Computed values

MACE-MPA-0 (machine-learned potential) predicts that iron platinum in No. 166 has a cell volume per atom of 14.2 A^3/atom. Experiment gives FePt (P4/mmm) a volume of 13.70 Å³/atom (diffraction).
SCAN predicts that neodymium monosulfide in No. 225 (uniaxially strained by -1.2% along [001]) has a net magnetic moment μ of 1.79 Bohr magnetons per atom.
GGA-PBE gives Hf2ZrTaO8 in Pmm2 (-1% biaxial strain in the (001) plane) a cell parameter a of 3.557 angstrom, a b lattice parameter of 3.561 angstrom, a lattice parameter c of 10.43 angstrom, a density of 9.519 g/cc, an average nearest-neighbour interatomic distance of 2.055 angstrom and a d_min(Ta–first shell) of 2.034 angstrom.
PET-MAD-S 1.6 (machine-learned potential) predicts that epsilon-cobalt monosilicide has a compression modulus of 213 GPa. In experiments on CoSi (P213), the bulk modulus is 207 GPa.
GGA-PBE gives zinc germanium nitride in No. 156 a density of 5.750 g/cc, an average nearest-neighbour interatomic distance of 1.894 angstrom, a cell parameter a of 3.214 angstrom and a lattice parameter c of 5.358 angstrom.
GGA-PBEsol predicts that cadmium metastannate in No. 12 (+0.8% equibiaxial strain in (100)) has a cell volume per atom of 13.9 A^3/atom.
GGA-PBE gives PdHg in No. 198 a DOS within ~0.2 eV of EF of 0.428 states/eV per atom.
GGA-PBE predicts that ordered CaS0.5Se0.5 in No. 187 has a cell volume per atom of 30.4 A^3/atom.
PBE+D3(BJ) gives Hf3ZrS6Se2 in No. 6 a cell volume per atom of 22.3 A^3/atom.
GFN1-xTB (tight binding) predicts that zincblende gallium(III) phosphide in No. 216 has a Voigt–Reuss–Hill shear modulus of 39.55 GPa, a VRH Young's modulus of 99.53 GPa, a ΔE relative to Pa-3 of -169.5 meV atom⁻¹, a Poisson's ratio (Voigt–Reuss–Hill average) of 0.258, a Vickers hardness predicted by an empirical model of 5.972 GPa and a speed of sound (longitudinal, polycrystalline) of 5.718 km/s. Experimentally, it has a shear modulus of 56.5 GPa, a Young's modulus of 142.9 GPa (zincblende, isotropic polycrystal average), a Poisson's ratio of 0.305 (298 K), a Knoop hardness of 945 kgf/mm², or 9.27 GPa (300 K) and a longitudinal speed of sound of 6.32 km/s (298 K).
rev-vdW-DF2 gives Ge2BiSbTe5 in No. 156 a reciprocal of the direction-averaged inverse hole effective mass of 0.062 m0.
revTPSS gives SrVN2 in No. 129 (at 20 GPa) a DOS within ~0.2 eV of EF of 0.633 states/eV per atom.
r²SCAN predicts that perovskite KZnF3 in Pm-3m (-2.25% uniaxial strain along [001], other dimensions held) has a calculated minimum direct energy gap of 6.757 eV.
GGA-PBEsol gives RbLiTa2O6 in R32 (at 20 GPa) a cell parameter a of 5.314 angstrom, a lattice parameter c of 13.50 angstrom, a density of 8.304 g/cc, an average nearest-neighbour interatomic distance of 2.014 angstrom, a d_min(Rb–first shell) of 2.511 angstrom and a maximum first-shell bond length around rubidium of 2.803 angstrom.
GGA-PBE gives Ga3AsSb2 in P3m1 a formation energy from the elements of -0.20 eV per atom.
GGA-PBE gives RuFe4B2P in I4/mcm a maximum site-projected spin moment of 1.810 Bohr magnetons.